DFT results

Task: estimate the SCAN result for monoclinic Ta3Si4C5Ge2 (space group #8).
Answer: mean density of states in a window of roughly ±0.4 eV centred on E_F 0.281 states/eV per atom

Task: estimate the PW91 result for monoclinic LaYLu2O6 (space group #6).
Answer: calculated bandgap 3.56 eV

Q: What does DFT (PBEsol) give for CdZnCl4 (space group I-4) (-0.5% biaxial strain in the (100) plane)?
A: The harmonic mean of the directional hole effective masses is 1.152 m0.

Task: estimate the DFT (PBEsol) result for tetragonal HfZrSe4 (space group #115) (3 GPa) (remark: doubtful: the gap is so narrow that the bands may be crossed or inverted).
Answer: calculated minimum direct energy gap 0.208 eV

Measurements on WO3 (P4/nmm) find a volume of 13.83 Å³/atom (diffraction).
Q: What does DFT-LDA give for α-tungstia (space group #129)?
A: The atomic volume is 13.7 Å³ per atom.

Task: estimate the PBE+D3(BJ) result for trigonal NbSbBr (space group #156).
Answer: mean density of states in a window of roughly ±0.2 eV centred on E_F 0.655 states/eV per atom and mean Fermi speed 3.685 10⁵ m/s

Q: What does GW (G0W0@PBEsol) give for orthorhombic aluminum orthoniobate (AlNbO4) (space group #65) (under biaxial strain of +2% in the (001) plane)?
A: The calculated bandgap is 2.91 eV.

Q: What does DFT (r2SCAN) give for monoclinic In2AlN2As (space group #6) (+1.6% (010) biaxial strain, out-of-plane dimension fixed)?
A: The mean density of states in a window of roughly ±0.4 eV centred on E_F is 0.112 states/eV per atom.

Task: estimate the DFT (PBEsol) result for tetragonal W8CoNiSi2 (space group #89) (under biaxial strain of -1.5% in the (001) plane).
Answer: atomic volume 13.8 Å³ per atom

Task: estimate the DFT (PBE) result for cubic MgPt (space group #198).
Answer: mean density of states in a window of roughly ±0.2 eV centred on E_F 0.400 states/eV per atom

Task: estimate the SevenNet-0 (machine-learned potential) result for trigonal Y2CdSe4 (space group #156) (remark: without LO-TO splitting).
Answer: highest optical phonon frequency at Γ 271 cm^-1

Q: What does rigid-ion Morse (force field) give for thortveitite (scandium pyrosilicate) (space group #12) (+3% (001) biaxial strain, out-of-plane dimension fixed)?
A: The strain energy is 22.29 meV/atom and the average of the two in-plane principal stresses (tension taken as positive) is 9.410 GPa.

Task: estimate the SCAN result for a freestanding sheet of In3GaTe2Se2 (in-plane uniaxial ε = +2%, ⊥ shortest lattice translation, other dimensions kept constant) (remark: doubtful).
Answer: ionization potential (IP) 5.82 eV

Q: What does LAK give for monoclinic MgAg2 (space group #12)?
A: The mean density of states in a window of roughly ±0.2 eV centred on E_F is 0.249 states/eV per atom.

Q: What does DFT (PBEsol) give for NiAs-type nickel monotelluride (space group #194) (ε_[0001] = -2%, uniaxial)?
A: The calculated bandgap is 0.00 eV.

Task: estimate the MACE-MPA-0 (machine-learned potential) result for monoclinic HfWZr2S8 (space group #12).
Answer: atomic volume 22.0 Å³ per atom